Simulation summary

formula	symmetry	system	theory	remark	result	experimental value
monoclinic Ba2SiF8	C2/m, No. 12	-	PBEsol+D3	-	cell volume per atom 16 Å³/atom	-
L10 CoPt	P4/mmm	+2.4% uniaxial strain along [110], other dimensions held	DFT-PBEsol	-	lowest zone-center optical phonon frequency (negative if imaginary) 144.9 1/cm	-
SnSiGe2	P3m1	-	DFT-PBEsol	-	near-Fermi-level density of states (DOS, window half-width ≈ 0.2 eV) 0.106 states/eV per atom	-
cubic AgTeF6	Fm-3m, No. 225	-	SevenNet-0 (machine-learned potential)	-	lowest zone-center optical phonon frequency (negative if imaginary) 39.18 1/cm	-
orthorhombic CrNbC2	Pmm2, No. 25	-	DFT-HSE06	-	aggregate shear-wave velocity VS 4.006 km/s; Debye temperature from elastic constants 627.9 K	-
orthorhombic Ga3AlAs4	Pmm2, No. 25	-	PET-MAD-S 1.6 (machine-learned potential)	-	cell volume per atom 23 Å³/atom	-
monoclinic Y5LuN6	C2/m, No. 12	-	DFT-HSE06	-	computed Eg (direct) 1.579 eV	-
tetragonal MgAgP	P4/nmm, No. 129	-	DFT-PBEsol	-	enthalpy of formation -0.3 eV atom⁻¹	-
tetragonal GaAl4Sb5	I-4m2, No. 119	-	DFT-PBEsol	-	conduction-band effective mass 0.12 m₀	-
MnP-type zirconium monotelluride	-	-	HISS	-	cell volume per atom 24 Å³/atom	volume 24.20 Å³/atom (293 K, diffraction)
Lu2HfO5	C2/c	-	SevenNet-l3i5 (machine-learned potential)	-	Voigt–Reuss–Hill shear modulus 65.37 GPa; Hill Young's modulus EH 172.4 GPa; Voigt-Reuss-Hill Poisson ratio ν_VRH 0.319; aggregate compressional wave velocity VP 5.160 km/s; aggregate shear-wave velocity VS 2.662 km/s; Debye temperature from elastic constants 370.9 K	-
CsRbH4As2	Pm	-	PBEsol+D3(BJ)	-	conduction-band effective mass 0.31 m₀	-
tetragonal PdNi3Ge2	P4mm, No. 99	-	DFT-PBEsol	-	ρλ perpendicular to the c-axis 25.08 10⁻¹⁶ Ω m²; ρλ product along [001] 33.59 10⁻¹⁶ Ω m²; Voigt-Reuss-Hill Poisson ratio ν_VRH 0.394; aggregate compressional wave velocity VP 5.088 km/s; aggregate shear-wave velocity VS 2.128 km/s; Debye temperature from elastic constants 307.2 K	-
In3B2P4Sb	R3m	-	DFT (LDA)	-	near-Fermi-level density of states (DOS, window half-width ≈ 0.2 eV) 0.231 states/eV per atom	-
cubic NaLuRuH6	F-43m, No. 216	under +6.75% shear between [110] and [001]	DFT-PBEsol	without LO-TO splitting	maximum zone-center phonon frequency (no LO-TO splitting) 1868 1/cm	-
rhombohedral LiBa2AgBr6	R3, No. 146	-	DFT-HSE06	-	computed band gap Eg 4.3 eV	-